First-principles data

Q: What does DFT-HSE06 give for Cu5Ga [Cmmm] (+2% (001) biaxial strain)?
A: The volume per atom is 12.4 Å³/atom.

Q: What does MACE-MPA-0 (machine-learned potential) give for GdCo2Ge2 [I4/mmm] (remark: not the ground state)?
A: The volume per atom is 16.2 Å³/atom.

Task: estimate the HSEsol result for ScSn2 [Cmcm].
Answer: volume per atom 22.7 Å³/atom

Task: estimate the DFT-PBEsol result for Al3BN4 [P-43m] (under 1.5 GPa).
Answer: volume per atom 9.2 Å³/atom

Q: What does DFT-HSE06 give for AsNi5Si [P4/mmm] (uniaxially strained by +1% along [001])?
A: The volume per atom is 11.5 Å³/atom.

Q: What does rVV10+U give for Y2Ag2ZnHgGa4 [C222]?
A: The volume per atom is 20.4 Å³/atom.

Q: What does r2SCAN+D3(BJ) give for ordered Al0.5In0.5OCl [Pmm2]?
A: The volume per atom is 17.0 Å³/atom.

Task: estimate the HSE12s result for Mg4IrCuIn2 [P-6m2].
Answer: volume per atom 19.5 Å³/atom

Q: What does PET-OMAD-S (machine-learned potential) give for KRhSe2 [R-3m]?
A: The volume per atom is 22.1 Å³/atom.

Task: estimate the DFT-PBEsol result for BaLiN [P42/mmc].
Answer: volume per atom 19.9 Å³/atom

Task: estimate the DFT-r2SCAN result for Ag2Ba2Br2SeTe [P4mm].
Answer: volume per atom 29.8 Å³/atom

Task: estimate the DFT-r2SCAN result for magnesite (MgCO3) [R-3c] (at 15 GPa).
Answer: volume per atom 8.3 Å³/atom
Experiment gives MgCO3 (R-3c) at ambient pressure a volume of 9.32 Å³/atom (diffraction).